HSE06 hybrid DFT predicts that Pt₄PdCo₂ in I4mm, #107 (on the lattice of Co2PdNi4) has a net moment of 0.84 μB/atom.
DFT (PBEsol) gives Al₄CuPtEu₂ in Amm2, #38 an energy of formation of -0.63 eV/atom.
DFT (PBEsol) gives Mo₅Ta₃ in P4/mmm, #123 a volume of 16.1 Å³/atom.
TM predicts that a sheet of AmOBr (+2.25% biaxial strain in its plane) (remark: doubtful) has a work function of 5.27 eV.
r2SCAN meta-GGA predicts that Ru₃NbTa in Cmmm, #65 has an energy of formation of -0.24 eV/atom.
PET-OMat-S (machine-learned potential) predicts that FeVAs2O8F2 in P-1 has a volume of 13.2 Å³/atom.
PET-OMAD-S (machine-learned potential) gives In₂Y₂Ge₂N in I4/mmm, #139 a lowest optical phonon at the zone centre (negative if imaginary) of 73.86 cm⁻¹.
rev-vdW-DF2 predicts that Bi3SbSeTe5 in R3m (+2% biaxial strain in the (0001) plane) has a volume of 33.7 Å³/atom.
RPA@PBEsol predicts that InRh₆V in P4/mmm, #123 (remark: doubtful: it includes the strain energy of another functional's geometry) has an energy of formation of -0.32 eV/atom.
r2SCAN meta-GGA predicts that La₄SiSbS₂ in Imma, #74 has a density of states within about 0.4 eV of the Fermi level of 0.368 states/eV per atom.
DFT (PBEsol) gives AgPdSr₂ in P4/mmm, #123 a volume of 26.5 Å³/atom.
SevenNet-l3i5 (machine-learned potential) predicts that Y2Ag5Si2 in P4/mmm (remark: without LO-TO splitting) has a top optical phonon of 441 cm-1.
DFT (PBEsol) predicts that AgCaGe in P6₃/mmc, #194 (remark: without LO-TO splitting) has a top optical phonon of 227 cm-1.
SevenNet-l3i5 (machine-learned potential) predicts that Cs2InH5 in P4/mmm has a bulk modulus of 15 GPa.
r2SCAN meta-GGA gives TaRh2 in Immm a bulk modulus of 245 GPa.
DFT (PBEsol) predicts that MnPdP in P-62m (spins 120° order) has a mean distance to the nearest neighbour of 2.368 Å.
r2SCAN+SOC predicts that In₃Pd₂Hf₃ in P6̄2m, #189 has a density of states within about 0.2 eV of the Fermi level of 0.602 states/eV per atom.
SevenNet-0 (machine-learned potential) gives Ni₃Ir in C2/m, #12 a volume of 11.9 Å³/atom.
DFT (PBEsol) gives ordered NbMo₀.₅W₀.₅PtAl₅ in Fmm2, #42 (at 2.5 GPa) a volume of 14.9 Å³/atom.
N12-SX gives In3Ga3PSb5 in Pmm2 a density of states within about 0.4 eV of the Fermi level of 0.339 states/eV per atom.
r2SCAN meta-GGA predicts that SnSr₂S₃ in C2/c, #15 has a volume of 26.8 Å³/atom.
r2SCAN meta-GGA predicts that RhPd₃La₄ in P1̄, #2 has a volume of 25.1 Å³/atom.
r2SCAN+D3(BJ) gives C₆H₁₅Cl₃CuN₂O in Pna2₁, #33 (at 0.5 GPa) (remark: without LO-TO splitting) a top optical phonon of 3410 cm-1.
HSE06 hybrid DFT predicts that Li5BiO5 in C2/m has a volume of 10.4 Å³/atom. Measurements on Li5BiO5 (Cm) find a volume of 10.52 Å³/atom (diffraction).
HSE06 hybrid DFT gives ZnRuBa₂N in P4/mmm, #123 a volume of 25.1 Å³/atom.
TASK predicts that C₆H₄ClN₃ in Fdd2, #43 has a calculated band gap of 3.55 eV.
SevenNet-0 (machine-learned potential) predicts that Co₆TaHfSc₄ in I4/mmm, #139 has an elastic constant C44 of 25.13 GPa, a Poisson's ratio (Hill average) of 0.405, a longitudinal speed of sound in a polycrystal of 4.504 km/s, a transverse speed of sound in a polycrystal of 1.798 km/s and an elastic Debye temperature of 245.0 K.
WC gives ordered ZrRhSb₀.₂₅As₀.₇₅ in P4̄3m, #215 (-2.25% uniaxial strain along [001]) a calculated band gap of 1.11 eV.
r2SCAN meta-GGA predicts that Sc2H2IBr3 in P3m1 has a calculated band gap of 2.43 eV.
HSE06 hybrid DFT gives SnLa in Cmcm, #63 (+1.5% shear strain between [100] and [010]) a calculated band gap of 0.00 eV.
DFT (PBEsol) predicts that SnZnNa₂Te₄ in I4̄, #82 (remark: doubtful: it relaxed to a cell whose proportions differ from the given one's by over 8%) has a hole mass (harmonic mean over directions) of 0.383 m_e.
PET-OMat-S (machine-learned potential) predicts that CoAgAl2 in Fm-3m has an energy of formation of -0.19 eV/atom.